{"compound": "SrRuO₃", "space_group": "Cmcm", "system": "N substituting for O (5-fold site), 5.56% N doping", "method": "GGA-PBEsol", "lattice parameter a [Å]": 3.186, "lattice parameter b [Å]": 10.07, "unit cell dimension c [Å]": 7.411, "mean dopant–neighbour distance over the 2 closest atoms [Å]": 1.838, "volume change per atom [%]": 0.528}
{"compound": "NbAs", "space_group": "I4₁md", "method": "SevenNet-l3i5 (machine-learned potential)", "average volume per atom [Å³/atom]": 18, "lab value": "volume 17.39 Å³/atom (diffraction)"}
{"compound": "ordered Sn₀.₅Ge₀.₅O₂", "space_group": "P4̄2₁m", "method": "GGA-PBEsol", "E_f [eV/atom]": -1.7}
{"compound": "PdCd₃", "space_group": "Pm3̄m", "method": "GGA-PBEsol", "lattice parameter a [Å]": 4.166, "mass per unit volume [g/cm3]": 10.19, "average nearest-neighbor distance ⟨d_NN⟩ [Å]": 2.946, "minimum nearest-neighbour distance [Å]": 2.946}
{"compound": "AlCu", "space_group": "P6̄m2", "system": "Co substituting for Cu, 1 in every 18 substituted", "method": "r²SCAN", "energy of substitution [eV]": -0.6}
{"compound": "ZrTa2Si6", "space_group": "C222", "method": "r²SCAN", "lattice parameter a [Å]": 4.868, "lattice parameter b [Å]": 8.363, "unit cell dimension c [Å]": 6.661, "mass per unit volume [g/cm3]": 7.612, "average nearest-neighbor distance ⟨d_NN⟩ [Å]": 2.589, "avg. distance from Ta to its 10 NNs [Å]": 2.732}
{"compound": "ordered Sc₀.₇₅In₀.₂₅N", "space_group": "C2/m", "system": "Al substituting for In, 1 in every 6 substituted", "method": "HSE06", "calculated max. energy gap near E_F [eV]": 1.826, "calculated HOMO-LUMO energy gap ΔE_HL [eV]": 1.826}
{"compound": "ordered LiCl₀.₇₅Br₀.₂₅(010) slab", "space_group": "C2/m", "system": "slab thickness = 7.3 Å", "method": "r²SCAN", "ionization energy [eV]": 6.9}
{"compound": "CoAuCuIn(110) slab", "space_group": "F4̄3m", "system": "slab thickness = 6.4 Å", "method": "LDA", "surface energy per unit area [J/m2]": 1.4}
{"compound": "MgSiO₃(100) slab", "space_group": "C2/m", "system": "slab thickness = 6.3 Å", "method": "MACE-MPA-0 (machine-learned potential)", "surface energy per unit area [J/m2]": 0.2}
{"compound": "GaAlNAs", "space_group": "P3m1", "method": "GGA-PBEsol", "N(E) within ~0.2 eV of E_F [states/eV per atom]": 0.136, "mean carrier speed at the Fermi energy [10⁵ m/s]": 4.192}
{"compound": "YCoC₂", "space_group": "Amm2", "method": "GGA-PBE", "N(E) within ~0.2 eV of E_F [states/eV per atom]": 0.405, "mean carrier speed at the Fermi energy [10⁵ m/s]": 2.293}
{"compound": "TiVO₄(010) slab", "space_group": "Cmmm", "system": "slab thickness = 9.8 Å", "method": "RPBE", "magnetic moment per atom [μB/atom]": 0.2}
{"compound": "LiFeP", "space_group": "P4/nmm", "system": "neutral Li on the Fe site, 24 atoms per supercell", "method": "GGA-PBE", "mean outward displacement of first-shell atoms from the defect site [Å]": 0.113, "displacement d_max of the most displaced host atom [Å]": 0.113}
{"compound": "Mn2CdSi", "space_group": "P4/mmm", "system": "(110) surface, 3.9 Å film", "method": "PET-OMat-S (machine-learned potential)", "surface energy per unit area [J/m2]": 1.1}
{"compound": "α-cristobalite SiO2", "space_group": "P43212", "system": "B substituting for Si, 25% B", "method": "GGA-PBEsol", "remark": "doubtful", "unit cell dimension c [Å]": 6.568}
{"compound": "Ba2N", "space_group": "R-3m", "system": "(10-11) surface, 6.7 Å film", "method": "PET-MAD-S 1.6 (machine-learned potential)", "surface energy per unit area [J/m2]": 0.3}
{"compound": "alpha-KHF2", "space_group": "I4/mcm", "system": "(100) surface, 8.2 Å film", "method": "r²SCAN", "ionization energy [eV]": 8.6}
{"compound": "KLaTi2O6", "space_group": "Pmm2", "system": "N substituting for O (site 4 of 4), 1 in 24", "method": "GGA-PBE", "remark": "doubtful: it includes the strain energy of another functional's geometry", "energy of substitution [eV]": 4.9}
{"compound": "Rh", "space_group": "Fm3̄m", "method": "AM05", "calculated band-gap energy [eV]": 0.0, "lab value": "band gap 0 eV (a metal, no gap)"}
{"compound": "TiSnSSe3", "space_group": "Pm", "system": "sheet, 1 layer", "method": "LDA", "energy of cleavage [J/m2]": 0.3}
{"compound": "LiI(110) slab", "space_group": "Fm3̄m", "system": "slab thickness = 4.2 Å", "method": "HSE06@PBE", "calculated minimum direct energy gap [eV]": 4.660, "lab value": "bulk LiI (NaCl structure, Fm-3m): band gap 6.1 eV"}
{"compound": "ordered Sn₀.₅Ge₀.₅SSe", "space_group": "P2/m", "system": "two-dimensional structure, 2-layer", "method": "PBE+D3(BJ)", "ionization energy [eV]": 5.7}
{"compound": "Zr₃S₄Se₂", "system": "neutral Zr vacancy (site 2 of 2) in a sheet, 27 atoms per supercell", "method": "HSE06", "remark": "doubtful", "M_tot per cell [μ_B]": 2}